Computed values

Formula  Symmetry  System  measured  Functional  Remark  Result
trigonal TiTaNbC3  P3m1, #156  -  -  DFT (PBE)  -  lattice constant a 3.139 Å; lattice constant c 7.668 Å; density 9.080 g/cm³; mean distance to the nearest neighbour 2.209 Å
GaAlSb2  P-4m2  -  -  DFT (PBEsol)  -  density 4.876 g/cm³; mean distance to the nearest neighbour 2.657 Å; lattice constant a 4.345 Å; lattice constant c 6.138 Å; mean distance from the Sb site to its 4 nearest neighbours 2.660 Å
tetragonal Ti2Sn3O10  P4_2/mnm, #136  -  -  DFT (PBE)  -  formation energy -2.15 eV per atom
trigonal SnReS3Se  P3m1, #156  +1.5% biaxial strain in the (0001) plane  -  optB88-vdW  -  volume 22.0 Å³ per atom
hexagonal TiSiC2  P6_3mc, #186  on the lattice of HfSiC2  -  DFT (r2SCAN)  -  computed band gap 1.38 eV
hexagonal Ta2NbC3  P-6m2, #187  -3% uniaxial strain along [0001], other dimensions held  -  DFT (r2SCAN)  doubtful: the k-mesh, or the interpolation on it, may be too coarse  energy relative to the unstrained cell 25.54 meV/atom; uniaxial stress, positive in tension -22.82 GPa
monoclinic GeSi5  P2/m, #10  at 3 GPa  -  DFT (LDA)  -  hole mass (harmonic mean over directions) 0.207 m_e
trigonal In3ScAl2N6  P31m, #157  -2.4% uniaxial strain along [11-20]  -  AM05  -  volume 13.5 Å³ per atom
hexagonal AgCuAl2  P-6m2, #187  -1.5% biaxial strain in the (0001) plane  -  DFT (r2SCAN)  -  volume 14.5 Å³ per atom
Mo  -  -  shear modulus = 125.6 GPa, Young's modulus = 317 GPa (bcc, 294 K), C11 = 460 GPa (bcc), C12 = 176 GPa (bcc), C44 = 109 GPa (single crystal, 293 K)  SevenNet-l3i5 (machine-learned potential)  -  shear modulus (Hill average) 32.82 GPa; Young's modulus (Hill average) 94.64 GPa; elastic constant C11 376.2 GPa; elastic constant C12 219.3 GPa; elastic constant C44 16.63 GPa
monoclinic AgVTe3O12  P2, #3  -  -  PBE+U  -  largest spin moment on one atom 0.000 μB
tetragonal RbCuAlN2  P-4m2, #115  -  -  DFT (PBE)  -  magnetic moment 0.13 μB per atom
tetragonal Zn2HgSeTe2  I-4m2, #119  -  -  DFT (PBEsol)  -  volume 28.1 Å³ per atom
MnSe  R-3m  -  MnSe (P63mc): volume = 24.70 Å³/atom (diffraction)  BLYP  -  volume 20.9 Å³ per atom
CuH4CoO4  P-1  -  -  hybrid DFT (HSE06)  -  magnetic moment 0.40 μB per atom
monoclinic Pt3PdGe2Si2  Pm, #6  +0.75% biaxial strain in the (010) plane  -  DFT (LDA)  -  computed band gap 0.00 eV
trigonal Ca3Ag3AsP2  P3, #143  -  -  DFT (PBEsol)  -  formation energy -0.81 eV per atom
trigonal CdZnTe2  P3m1, #156  -  -  SevenNet-0 (machine-learned potential)  -  volume 32.8 Å³ per atom
tetragonal Ba2ZrSnO6  P4/mmm, #123  -  -  MACE-MPA-0 (machine-learned potential)  without LO-TO splitting  highest zone-center phonon 687 cm⁻¹
tetragonal BaSrTi2O6  P4/mmm, #123  +2.4% uniaxial strain along [100]  -  DFT (r2SCAN)  -  electron effective mass 0.63 electron masses
monoclinic PtNi3Si4  Pm, #6  -1.2% biaxial strain in the (010) plane  -  DFT (PBE)  -  density of states within about 0.2 eV of the Fermi level 0.277 states/eV per atom; energy relative to the unstrained cell 2.117 meV/atom; mean in-plane stress, positive in tension -2.013 GPa
Mn6ZnSnC2  P4/mmm  -  -  MACE-MPA-0 (machine-learned potential)  without LO-TO splitting  highest zone-center phonon 524 cm⁻¹
tetragonal InGa4N5  I-4, #82  -  -  MACE-MPA-0 (machine-learned potential)  without LO-TO splitting  highest zone-center phonon 632 cm⁻¹
orthorhombic Ru2Co2PdNi3  Pmm2, #25  -  -  PW91  doubtful: it includes the strain energy of another functional's geometry  formation energy 0.20 eV per atom
rhombohedral Sc2In2AlN5  R3m, #160  -1.5% uniaxial strain along [0001]  -  LAK  -  hole mass (harmonic mean over directions) 0.666 m_e
Pb2HgSn2Te5  P4mm  -  -  DFT (r2SCAN)  -  volume 31.8 Å³ per atom
tetragonal MgMnSe2  I4_1/amd, #141  -  -  DFT (PBE)  -  volume 20.5 Å³ per atom
L12 LaPd3  -  -1% biaxial strain in the (001) plane  -  DFT (PBEsol)  -  density 10.75 g/cm³; mean distance to the nearest neighbour 2.905 Å; shortest distance from La to its first shell of neighbours 2.905 Å; longest distance from La to its first shell of neighbours 2.935 Å; strain normal to the (001) plane 1.028 %
Fe9PtNi2  P4/mmm  -  -  EAM (force field)  doubtful: it relaxed to a cell whose proportions differ from the given one's by over 8%  lowest optical phonon at the zone centre (negative if imaginary) 97.40 cm⁻¹
hexagonal MnFeGe  P6_3/mmc, #194  -  -  DFT (PBE)  -  computed band gap 0.00 eV
monoclinic Hf4ZnSn  C2/m, #12  +3% biaxial strain in the (001) plane, other dimensions held  -  DFT (PBEsol)  -  density of states within about 0.2 eV of the Fermi level 0.465 states/eV per atom; energy relative to the unstrained cell 27.53 meV/atom; mean in-plane stress, positive in tension 6.952 GPa
triclinic Sc2InGaO6  P1, #1  P1 order with 50% unlike pairs  -  DFT (r2SCAN)  doubtful: it includes the strain energy of another functional's geometry  formation energy -2.80 eV per atom